Simulation summary

PBEsol gives Be2 Br6 Zn1 in C222 (remark: doubtful) a directional harmonic mean hole mass ⟨1/mh*⟩⁻¹ of 2.316 m0. PBEsol gives Cd2 Co3 N2 Ni3 in Pmmm a cell parameter a of 3.731 Å, a unit cell dimension b of 3.790 Å, a cell parameter along the c axis of 7.700 Å, a mass per unit volume of 9.236 g/cc, a ⟨dNN⟩ of 2.042 Å and a min. N–1NN distance of 1.865 Å. LDA gives titanium(IV) sulfide in P-3m1 a volume per atom of 17.2 Å3/atom. In experiments on it, the volume is 19.14 Å³/atom (diffraction). HSE03 gives In5AlP5As in P3m1 (+2.4% uniaxial strain along [1-100], other dimensions held) a computed Eg of 0.97 eV. PBE gives Cl1 N1 V1 in Cmmm a cell parameter a of 6.332 Å, a unit cell dimension b of 8.767 Å, a cell parameter along the c axis of 2.993 Å, a mass per unit volume of 4.014 g/cc, a ⟨dNN⟩ of 2.065 Å and a min. N–1NN distance of 1.881 Å. HSE06@PBE predicts that HfSiO4 in I41/amd (+1.2% uniaxial strain along [100]) has a computed min. direct gap of 7.589 eV. PET-OMat-S (machine-learned potential) gives As1 In8 N7 in Fmm2 a heat of formation of 0.08 eV/atom. RPBE gives a 2D slab of Mo1 S4 Se2 W2 (+4% biaxial strain in its plane) (remark: doubtful) an ionisation energy of 5.58 eV. LDA predicts that CrPdOSe in Pm (+1.6% uniaxial strain along [001], other dimensions held) has a ⟨dNN⟩ of 2.081 Å, a min. Pd–1NN distance of 2.068 Å and a longest center-to-vertex distance in the Pd coordination polyhedron of 2.068 Å. PBEsol predicts that fcc nickel has an elastic stiffness coefficient c12 of 186.1 GPa, an elastic stiffness coefficient c44 of 150.7 GPa, a highest spin magnetic moment among all atomic sites of 0.662 μB, an isotropic Poisson ratio (VRH) of 0.296, a polycrystalline longitudinal elastic wave velocity vl of 6.339 km s⁻¹ and a shear sound speed (polycrystalline) of 3.411 km s⁻¹. In the lab, Ni (Fm-3m) shows a C12 of 154.9 GPa (single crystal, 300 K), a C44 of 124 GPa (298 K), an ordered moment of 0.6 μB (fcc, for Ni, 0 K, neutron diffraction), a Poisson's ratio of 0.31 (293 K), a longitudinal speed of sound of 6.04 km/s (polycrystal, 295 K) and a transverse speed of sound of 2.96 km/s (from measured elastic properties). r2SCAN predicts that B2 ZrCo in Pm-3m has a computed Eg of 0.00 eV. PBE gives zirconium oxide in Pbcn (on the lattice of TiO2) a ⟨dNN⟩ of 1.995 Å and a mean bond length between the Zr site and its 6 nearest neighbours of 2.084 Å. EAM (force field) gives Ag5 Pd3 in I4/mmm (remark: without LO-TO splitting) an ω_max(Γ) of 201 cm-1. PBE gives ordered Sn0.5Ge0.25Si0.25O2 in Pmmm (+1.6% uniaxial strain along [100]) a me* of 0.19 m0. PBE gives B1 lanthanum monophosphide a polycrystalline longitudinal elastic wave velocity vl of 5.174 km s⁻¹, a shear sound speed (polycrystalline) of 3.018 km s⁻¹ and a θD^el of 328.8 K. r2SCAN gives dipotassium monofluorophosphate in Pnma (+2.4% uniaxial strain along [100], other dimensions held) (remark: doubtful) a directional harmonic mean hole mass ⟨1/mh*⟩⁻¹ of 3.572 m0. LDA gives Ba2 O9 Sr1 Ti3 in P4mm a heat of formation of -3.55 eV/atom. GW (G₀W₀@PBE) gives Al5 In1 N6 in P4/mmm a computed Eg of 3.52 eV. PBEsol gives Ga5Al3P4As4 in R3m (+1% biaxial strain in the (10-10) plane) a me* of 0.09 m0. PBEsol gives stannite Cu2MnSnS4 in I-42m a volume per atom of 19.7 Å3/atom. PBE predicts that Co1 Cu1 Sn8 in C222 (remark: without LO-TO splitting) has an ω_max(Γ) of 181 cm-1. SevenNet-l3i5 (machine-learned potential) gives Al5 Ni2 Rh5 Ti2 in P4mm a heat of formation of -0.89 eV/atom. WC gives Ba1 Cs1 I3 in Pnma a volume per atom of 48.3 Å3/atom. PBEsol gives magnesite (MgCO3) in R-3c a volume per atom of 9.3 Å3/atom. Experiment gives MgCO3 (R-3c) a volume of 9.29 Å³/atom (diffraction).